formula & space group & system & method & remark & result & experiment \\
\hline
NiK$_{2}$O$_{2}$ & I4/mmm, no. 139 & - & PET-OMat-S (machine-learned potential) & - & V/N 20.6 Å³/atom & volume 20.06 Å³/atom (diffraction) \\
NiCoPd$_{2}$O$_{4}$ & C2/m, no. 12 & - & GGA-PBEsol & doubtful: it includes the strain energy of another functional's geometry & ΔE$_{f}$ -0.80 eV/atom & - \\
Rb$_{2}$Te & P6$_{3}$/mmc, no. 194 & external pressure of 6 GPa & DFT-LDA & - & computed lowest direct bandgap 1.942 eV & - \\
PtPdGe & Pm, no. 6 & (010) biaxial strain, ε = -0.8% & PET-OMAD-S (machine-learned potential) & - & V/N 14.9 Å³/atom & - \\